Computed values

Calculations on KCl with r2SCAN yield a ν_VRH of 0.271, a polycrystalline P-wave velocity of 4.107 km/s, a transverse sound velocity vt of the polycrystalline aggregate of 2.302 km/s and a ΘD (elastic) of 242.5 K. When KCl (Fm-3m) is measured, the Poisson's ratio is 0.27 (sylvite, isotropic polycrystal average), the longitudinal speed of sound is 3.933 km/s (rock salt, 295 K, Hill average from single-crystal elastic constants, ultrasonic pulse), the transverse speed of sound is 2.19 km/s (isotropic average) and the Debye temperature is 230 K (low-temperature value).
Calculations on Ti5Rh3 (Im-3m) with r2SCAN yield a ν_VRH of 0.383, a polycrystalline P-wave velocity of 5.639 km/s, a transverse sound velocity vt of the polycrystalline aggregate of 2.459 km/s and a ΘD (elastic) of 335.7 K.
Calculations on Ga4As3P (#215) with r2SCAN yield a ν_VRH of 0.232, a calculated Vickers hardness (empirical relation) of 7.656 GPa, a polycrystalline P-wave velocity of 5.374 km/s, a transverse sound velocity vt of the polycrystalline aggregate of 3.175 km/s and a ΘD (elastic) of 373.4 K.
Calculations on VCrMnGe (#216) with PBEsol (remark: doubtful) yield a ν_VRH of 0.315, a polycrystalline P-wave velocity of 6.584 km/s, a transverse sound velocity vt of the polycrystalline aggregate of 3.419 km/s and a ΘD (elastic) of 498.4 K.
Calculations on Sc4SnTe3 (Pm-3m) (on the lattice of Sc4GeTe3) with GAM yield a ν_VRH of 0.323, a polycrystalline P-wave velocity of 4.201 km/s, a transverse sound velocity vt of the polycrystalline aggregate of 2.150 km/s and a ΘD (elastic) of 245.2 K.
With r2SCAN, we obtain for EuIn2 (#74) a ν_VRH of 0.251, a polycrystalline P-wave velocity of 3.183 km/s, a transverse sound velocity vt of the polycrystalline aggregate of 1.834 km/s and a ΘD (elastic) of 199.2 K.
With PBEsol, we obtain for W3Sn (#223) a ν_VRH of 0.306, a polycrystalline P-wave velocity of 4.987 km/s, a transverse sound velocity vt of the polycrystalline aggregate of 2.635 km/s and a ΘD (elastic) of 344.4 K.
With HSE06, we obtain for vacancy-ordered double perovskite Cs2TeCl6 (#225) a ν_VRH of 0.266, a transverse sound velocity vt of the polycrystalline aggregate of 1.212 km/s and a ΘD (elastic) of 123.6 K.
Calculations on Rh7Au (#225) with PBEsol yield a ν_VRH of 0.294, a polycrystalline P-wave velocity of 5.751 km/s, a transverse sound velocity vt of the polycrystalline aggregate of 3.108 km/s and a ΘD (elastic) of 429.2 K.
Calculations on Co2Si (#225) with PBEsol yield a ν_VRH of 0.399, a polycrystalline P-wave velocity of 6.207 km/s, a transverse sound velocity vt of the polycrystalline aggregate of 2.546 km/s and a ΘD (elastic) of 376.9 K.
With PBEsol, we obtain for V3CuN (#221) (in the Co3CuN lattice) a ν_VRH of 0.338, a polycrystalline P-wave velocity of 8.935 km/s, a transverse sound velocity vt of the polycrystalline aggregate of 4.418 km/s and a ΘD (elastic) of 686.2 K.
With r2SCAN, we obtain for CrCoFe6 (#139) (remark: doubtful) a ν_VRH of 0.280, a polycrystalline P-wave velocity of 5.771 km/s, a transverse sound velocity vt of the polycrystalline aggregate of 3.191 km/s and a ΘD (elastic) of 464.9 K.
With PBEsol, we obtain for CaInCl6 (Fm-3m) a ν_VRH of 0.373.
Calculations on CrMo3 (#225) (at a pressure of 5 GPa) with vdW-DF2 yield a ν_VRH of 0.310, a polycrystalline P-wave velocity of 6.472 km/s, a transverse sound velocity vt of the polycrystalline aggregate of 3.395 km/s and a ΘD (elastic) of 454.4 K.
With WC, we obtain for L12-ordered AgCu3 a ν_VRH of 0.355, a polycrystalline P-wave velocity of 4.784 km/s, a transverse sound velocity vt of the polycrystalline aggregate of 2.268 km/s and a ΘD (elastic) of 325.0 K.
With vdW-DF2, we obtain for RbCl (Fm-3m) (on the lattice of KCl) a ν_VRH of 0.366. In the lab, unstrained RbCl (rock salt, Fm-3m) shows a Poisson's ratio of 0.296 (300 K, Hill average of single-crystal elastic constants, resonance).
With rVV10, we obtain for Mn2Ga2Se5 (#164) (remark: not the ground state) a ν_VRH of 0.284.
Calculations on Cu2Al (#139) (in the Ni2Al lattice) with r2SCAN (remark: doubtful) yield a ν_VRH of 0.372 and a polycrystalline P-wave velocity of 5.974 km/s.
Calculations on Ti7AlN2 (#225) with BEEF-vdW yield a ν_VRH of 0.301, a polycrystalline P-wave velocity of 7.562 km/s, a transverse sound velocity vt of the polycrystalline aggregate of 4.031 km/s and a ΘD (elastic) of 552.2 K.
Calculations on Ba4Pd (#221) (in the Ba4Ni lattice) with HISS yield a ν_VRH of 0.277, a polycrystalline P-wave velocity of 2.605 km/s, a transverse sound velocity vt of the polycrystalline aggregate of 1.446 km/s and a ΘD (elastic) of 128.2 K.
With LDA, we obtain for LiHfRhGe (#216) a ν_VRH of 0.294, a polycrystalline P-wave velocity of 5.085 km/s, a transverse sound velocity vt of the polycrystalline aggregate of 2.745 km/s and a ΘD (elastic) of 376.0 K.
Calculations on NbW2 (Fd-3m) with r2SCAN yield a ν_VRH of 0.354, a polycrystalline P-wave velocity of 5.033 km/s, a transverse sound velocity vt of the polycrystalline aggregate of 2.395 km/s and a ΘD (elastic) of 309.1 K.
With AM05, we obtain for rock-salt BaO a ν_VRH of 0.269, a polycrystalline P-wave velocity of 4.635 km/s, a transverse sound velocity vt of the polycrystalline aggregate of 2.608 km/s and a ΘD (elastic) of 312.2 K. In experiments on it, the Poisson's ratio is 0.297 (isotropic average of measured elastic constants), the longitudinal speed of sound is 4.528 km/s (rock salt, 296 K, adiabatic, Hill average of single-crystal constants, ultrasonic pulse), the transverse speed of sound is 2.473 km/s (rock salt, 280 K, adiabatic, Hill average of single-crystal constants, ultrasonic pulse) and the Debye temperature is 291 K (NaCl structure, from elastic constants, from measured elastic constants).
With PBEsol, we obtain for CaP2GeO6 (#148) a ν_VRH of 0.338, a polycrystalline P-wave velocity of 5.474 km/s, a transverse sound velocity vt of the polycrystalline aggregate of 2.705 km/s and a ΘD (elastic) of 380.8 K.
Calculations on TaMoCo (#107) with PBEsol yield a ν_VRH of 0.404.
With PBEsol, we obtain for Mn5Fe (#65) (remark: doubtful) a ν_VRH of 0.237, a polycrystalline P-wave velocity of 6.543 km/s, a transverse sound velocity vt of the polycrystalline aggregate of 3.840 km/s and a ΘD (elastic) of 577.4 K.
With HSE06, we obtain for KCuH3 (P63/mmc) a ν_VRH of 0.242, a polycrystalline P-wave velocity of 4.362 km/s, a transverse sound velocity vt of the polycrystalline aggregate of 2.545 km/s and a ΘD (elastic) of 355.8 K.
With PBEsol, we obtain for Hf4O (#221) a ν_VRH of 0.261, a polycrystalline P-wave velocity of 4.401 km/s, a transverse sound velocity vt of the polycrystalline aggregate of 2.503 km/s and a ΘD (elastic) of 319.0 K.
With LDA, we obtain for L12 Cu3Au a ν_VRH of 0.365, a polycrystalline P-wave velocity of 4.570 km/s, a transverse sound velocity vt of the polycrystalline aggregate of 2.109 km/s and a ΘD (elastic) of 305.3 K. Experimentally, Cu3Au (Pm-3m) has a Debye temperature of 284 K.
With r2SCAN, we obtain for Ti3NbN (#221) (in the Hf3NbN lattice) a ν_VRH of 0.249, a polycrystalline P-wave velocity of 5.478 km/s, a transverse sound velocity vt of the polycrystalline aggregate of 3.167 km/s and a ΘD (elastic) of 403.4 K.
With r2SCAN, we obtain for V7Ge (#200) a ν_VRH of 0.294, a polycrystalline P-wave velocity of 6.882 km/s, a transverse sound velocity vt of the polycrystalline aggregate of 3.716 km/s and a ΘD (elastic) of 521.0 K.
Calculations on vacancy-ordered double perovskite Rb2SnCl6 (in the Cs2SnCl6 lattice) with r2SCAN yield a ν_VRH of 0.219, a polycrystalline P-wave velocity of 2.158 km/s, a transverse sound velocity vt of the polycrystalline aggregate of 1.295 km/s and a ΘD (elastic) of 134.7 K.